Experiment gives KClO4 (Pnma) a volume of 14.80 Å³/atom (120 K, diffraction). DFT (PBE) gives potassium perchlorate (KClO₄) (No. 63) a V/N of 18.7 A^3/atom.